Computed values

We ran r²SCAN+U on rhombohedral CoAl3O6 in R3 and found that its mean atomic volume is 8.5 Å³/atom. We ran r²SCAN on trigonal zinc tantalate (ZnTa2O6) in P-31m and found that its mean atomic volume is 11.6 Å³/atom. Experiment gives ZnTa2O6 (Pbcn) a volume of 11.32 Å³/atom (diffraction). When monoclinic Li2Fe3RuO8 in Cc is calculated with HSE06, the mean atomic volume is 10.2 Å³/atom. We ran r²SCAN+rVV10 on monoclinic scandium sesquichloride (Sc2Cl3) in C2/m and found that its mean atomic volume is 22.2 Å³/atom. We ran HSE06+D3 on alpha-iron sesquioxide in R-3c and found that its mean atomic volume is 9.9 Å³/atom. In the lab, it shows a volume of 10.09 Å³/atom (diffraction). When monoclinic K3O(N3) in Cc is calculated with r²SCAN+rVV10, the mean atomic volume is 19.2 Å³/atom. We ran r²SCAN on tetragonal Sc2Mn2Co3Ni in P-4m2 and found that its mean atomic volume is 13.5 Å³/atom. When rhombohedral barium tellurite (BaTeO3) in R3c is calculated with r²SCAN+rVV10, the mean atomic volume is 17.3 Å³/atom. When BaTeO3 (P21/m) is measured, the volume is 18.76 Å³/atom (diffraction).